We ran HSE06@PBE on In2GaP3 (space group I-4m2) (-1% biaxial strain in the (110) plane) and found that its computed band gap is 1.62 eV.

When ferroelectric orthorhombic ZrO2 (-1.6% uniaxial strain along [001]) is calculated with r2SCAN+rVV10, the V/N is 11.2 Å³/atom. As measured, unstrained ZrO2 (Pca21) has a volume of 11.28 Å³/atom (diffraction).

We ran DFT (LDA) on Bi2MnAlO6 (space group P4/mmm) and found that its mass per unit volume is 9.357 g/cm3, its nearest-neighbor distance averaged over all atoms is 2.028 Å, its lattice constant a is 3.757 Å, its c-axis lattice parameter is 7.493 Å and its average of the 12 shortest interatomic distances from the Bi site is 2.654 Å.

When BaPbHf2O6 (space group Amm2) is calculated with vdW-DF-cx (remark: without LO-TO splitting), the highest-frequency Γ mode without LO–TO splitting is 749 cm^-1.

We ran PBE+U on Sr4Mg3FeF16 (space group Cm) and found that its lattice constant a is 18.57 Å, its unit cell dimension b is 4.022 Å, its c-axis lattice parameter is 11.36 Å and its conventional unit-cell parameter β is 126.8 degrees.

When a 2D form of SnSSe (+1.2% biaxial strain in its plane) is calculated with DFT (r2SCAN), the computed minimum vertical band gap is 1.748 eV.

When InGa3P4 (space group R3m) (+2.4% uniaxial strain along [1-100]) is calculated with RPBE, the electron band mass is 0.09 mₑ.

We ran DFT (LDA) on a 2D form of FeSe (+1% biaxial strain in its plane) (remark: doubtful) and found that its electronic density of states near the Fermi level (within about 0.2 eV) is 0.664 states/eV per atom, its energy relative to the unstrained structure is 2.002 meV per atom and its mean in-plane stress (σxx + σyy)/2 (negative in compression) is 0.873 N/m.

When LiCo7O8 (space group R-3m) is calculated with PET-OMat-S (machine-learned potential) (remark: doubtful), the B0 is 150 GPa.

When GaAl3O6 (space group Pm) is calculated with rSCAN, the electron band mass is 0.35 mₑ.

When Pd2NiB3 (space group Cmcm) is calculated with DFT (PBEsol), the electronic density of states near the Fermi level (within about 0.4 eV) is 0.322 states/eV per atom.

When ScN (space group Fm-3m) (on the lattice of InN) is calculated with DFT (PBEsol), the nearest-neighbor distance averaged over all atoms is 2.320 Å and the average of the 6 shortest interatomic distances from the Sc site is 2.320 Å.